Simulation summary

At the AM05 level, Cd3STe2 (Imm2) (-2% biaxial strain in the (001) plane) shows a volume of 30.3 Å³/atom. According to HISS+SOC, ordered ZrCuSiAs0.5P0.5 (P4mm, No. 99) has a volume of 15.5 Å³/atom. At the PET-OMAD-S (machine-learned potential) level, Ga5InSb6 (R3, No. 146) (under biaxial strain of +1% in the (0001) plane) shows a volume of 29.9 Å³/atom. According to optPBE-vdW, Al2PSb (P-4m2) (+2% biaxial strain in the (110) plane) has a volume of 25.9 Å³/atom. At the PET-MAD-S 1.6 (machine-learned potential) level, ordered Ga0.5Al0.5P0.5Sb0.5 (Pmc21, No. 26) shows a volume of 24.5 Å³/atom. At the r²SCAN+D3(BJ) level, InCuTe2 (R3m, No. 160) shows a volume of 29.7 Å³/atom. As measured, InCuTe2 (I-42d) has a volume of 29.33 Å³/atom (diffraction). According to HSE06 hybrid DFT, HgAg2GeTe4 (I-42m, No. 121) has a volume of 32.4 Å³/atom. According to r2SCAN meta-GGA, ZnCo2Nb (Fm-3m, No. 225) has a volume of 12.7 Å³/atom.